Formula & Space group & Case & experiment & Theory & Remark & Result \\
\hline
Si3C & P-3m1 & - & - & DFT-LDA & - & formation energy 0.29 eV/atom \\
Ca$_{4}$MgAg & P4/mmm & - & - & MACE-MPA-0 (machine-learned potential) & - & volume 33.2 Å³/atom \\
Sc$_{3}$WRu$_{4}$ & P4/mmm & - & - & HSE06 hybrid DFT & - & lowest optical phonon at the zone centre (negative if imaginary) 69.84 cm⁻¹ \\
KNaAu$_{2}$S$_{2}$ & Amm2 & - & - & vdW-DF & - & mean electron effective mass 0.67 m_e \\
CuAu-ordered copper indium disulfide & - & - & CuInS2 (I-42d): volume 21.04 Å³/atom (diffraction) & SOGGA & - & volume 20.5 Å³/atom \\
TaTiNb$_{4}$Si$_{4}$ & P4/m & - & - & HSE06 hybrid DFT & - & longitudinal speed of sound in a polycrystal 7.131 km/s; transverse speed of sound in a polycrystal 4.209 km/s; elastic Debye temperature 557.0 K \\
NaAg$_{4}$Br$_{5}$ & I4/mmm & +0.8% biaxial strain parallel to (001) & - & DFT (PBEsol) & - & lowest optical phonon at the zone centre (negative if imaginary) 18.95 cm⁻¹ \\
LiIn2AlCl6 & Fm-3m & - & - & LDA (VWN) & doubtful: the result may owe much to the strain of another method's geometry & calculated band gap 3.26 eV \\
FeIr$_{2}$Rh & I$\bar{4}$m2 & pressure: 2 GPa & - & DFT (PBEsol) & - & calculated band gap 0.00 eV \\
KCdSbBr$_{3}$Cl$_{3}$ & P1 & - & - & PET-OMAD-S (machine-learned potential) & - & formation energy -1.15 eV/atom \\
CsK$_{2}$I$_{3}$ & P$\bar{3}$m1 & - & - & DSH & - & calculated band gap 6.57 eV \\
MgHg$_{3}$S$_{2}$Te$_{2}$ & Amm2 & - & - & PET-OMAD-S (machine-learned potential) & - & lowest optical phonon at the zone centre (negative if imaginary) 11.71 cm⁻¹ \\
Al$_{2}$B$_{4}$AsP$_{5}$ & Cm & - & - & HSE06 hybrid DFT & - & density 3.080 g/cm³; mean distance to the nearest neighbour 2.046 Å; lattice constant a 18.31 Å; lattice constant b 3.428 Å; lattice constant c 5.939 Å; β of the conventional cell 108.9 ° \\
gallium orthotantalate & I4$_{1}$md & - & - & DFT (PBEsol) & - & elastic constant C13 159.9 GPa; elastic constant C33 412.4 GPa; elastic constant C44 99.16 GPa; Poisson's ratio (Hill average) 0.304; longitudinal speed of sound in a polycrystal 6.665 km/s; transverse speed of sound in a polycrystal 3.540 km/s \\
Mg$_{2}$Zn$_{2}$SSe$_{3}$ & Pmm2 & - & - & DFT (PBEsol) & - & highest zone-centre vibration of the computed cell 343.9 cm⁻¹ \\
KAu$_{2}$PSe$_{4}$ & I222 & pressure: 4.5 GPa & - & evGW0@r2SCAN & - & calculated smallest direct gap 1.115 eV \\
LiAg2SbS4 & I-4 & - & - & PBEsol+D3(BJ) & - & calculated band gap 0.84 eV \\
KGaSi & P$\bar{6}$m2 & - & - & PET-MAD-S 1.6 (machine-learned potential) & - & bulk modulus 36 GPa \\
SrCeHg$_{2}$ & P4/mmm & - & - & PET-OMat-S (machine-learned potential) & - & volume 30.2 Å³/atom \\
Hf$_{4}$RhIn & P4/mmm & - & - & DFT (PBEsol) & - & lowest optical phonon at the zone centre (negative if imaginary) 57.86 cm⁻¹; resistivity from phonons at 300 K (in the basal plane) 30.07 μΩ cm; resistivity from phonons at 300 K (along c) 106.5 μΩ cm; electron-phonon coupling constant λ 0.464; electrons' mean free path at 300 K 4.464 nm \\
CaAlAsO & P63mc & - & - & DFT (PBEsol) & doubtful: two programs disagree under PBEsol & birefringence (extraordinary less ordinary index) -0.442 \\
V4CrMo3 & Fmmm & - & - & SevenNet-0 (machine-learned potential) & doubtful: it relaxed to a cell whose proportions differ from the given one's by over 8%; without LO-TO splitting & highest zone-center phonon frequency 263 cm-1 \\
WPtCu & I4mm & - & - & MACE-MPA-0 (machine-learned potential) & - & bulk modulus 225 GPa \\
LaScPt2Zn & I-4m2 & -1.5% biaxial strain in the (001) plane & - & r2SCAN+SOC & - & density of states within about 0.2 eV of the Fermi level 0.610 states/eV per atom; energy relative to the unstrained cell 3.789 meV/atom; mean in-plane stress, positive in tension -2.074 GPa \\